Calculated properties

Formula	Space group	Case	Method	Intrinsic resistivity at 300 K [μΩ cm]	experiment
Ti2Ga	P63/mmc	-	DFT-r2SCAN	62	-
NbWC	Pmn21	-	DFT-PBEsol	18	-
CY2	No. 166	+1.5% equibiaxial strain in (0001)	DFT-PBEsol	58	unstrained CY2 (R-3m): resistivity = 446 μΩ cm (293 K)
PtRuTa2	No. 139	-	DFT-PBEsol	16	-
In	No. 139	-	DFT-PBEsol	8	resistivity = 8.8 μΩ cm (293 K)
TaW2N3	P-62m	-	DFT-PBEsol	21	-
B2 CuPd	-	+1.2% equibiaxial strain in (001)	DFT-PBEsol	5	unstrained CuPd (Pm-3m): resistivity = 5.48 μΩ cm (polycrystal, 295 K, resistometry)
B2 AgSc	-	under uniaxial strain of +1% in the [001] direction	DFT-r2SCAN	19	-
B2 MgY	-	under uniaxial strain of +1.6% in the [110] direction	DFT-PBEsol	46	-
Al3Cu	No. 139	-	DFT-r2SCAN	4	-
Ge2MoSi2Ti	No. 22	-	DFT-PBEsol	42	-
fluorite-type H2La	-	at p = 10 GPa	DFT-r2SCAN	17	H2La (Fm-3m) at ambient pressure: resistivity = 30 μΩ cm (295 K)